Computed values

## MoReS2Se2 [Cm], -0.8% biaxial strain in the (100) plane
PBE+D3(BJ) results
longest Mo bond length in the first coordination shell: 2.571 angstrom
out-of-plane strain ε⊥ for the (100) orientation: 0.591 %

## cubic perovskite BaNbO3 [Pm-3m]
PBEsol results
atomic volume: 13.6 Å^3/atom
measured: volume = 13.18 Å³/atom (diffraction)

## YSi2 [P6/mmm], +1% biaxial strain in the (0001) plane
LDA results
N(E) within ~0.2 eV of EF: 0.608 states/eV per atom
energy difference ΔE with respect to the unstrained lattice: 2.122 meV/atom
⟨σ∥⟩ (tension positive): 1.970 GPa

## Sn2CSi2 [R3m]
SevenNet-0 (machine-learned potential) results
frequency of the lowest Γ-point optical mode (negative values denote imaginary frequencies): 32.50 cm-1

## K4ZrCO6 [Imm2, #44]
PBEsol results
calculated bandgap: 3.34 eV

## scandium indium nitride Sc7InN8 [C2/m, #12], +1.5% uniaxial strain along [010]
PBE results
electron effective mass m*: 0.30 m_0

## Li4CoZnIn2 intermetallic [R3m, #160], -0.8% biaxial strain in the (10-10) plane
r2SCAN results
N(E) within ~0.2 eV of EF: 0.420 states/eV per atom

## scandium yttrium indium nitride Sc3YIn2N6 [C2/m, #12]
PBE results
calculated smallest valence-to-conduction band gap at the same k-point: 0.644 eV

## Ti3Co3Ge2Si [P-62m], +1% biaxial strain in the (0001) plane
LDA results
net spin moment: 0.11 Bohr magnetons per atom

## indium gallium sulfide In3GaS6 [R3, #146], -1.5% biaxial strain in the (0001) plane
PBEsol+D3(BJ) results
reciprocal of the direction-averaged inverse hole effective mass: 0.614 m_0

## Al2AsSb [R3m, #160], +1% uniaxial strain along [11-20]
PET-MAD-S 1.6 (machine-learned potential) results
energy difference ΔE with respect to the unstrained lattice: 0.609 meV/atom
uniaxial stress (tension positive): 0.776 GPa

## BC2N [P2221]
PBEsol results
lattice parameter along the a axis: 3.582 angstrom
b-axis length: 3.632 angstrom
lattice constant c: 3.587 angstrom
density: 3.475 g/cc
mean nearest-neighbour distance: 1.547 angstrom
shortest N nearest-neighbour distance: 1.550 angstrom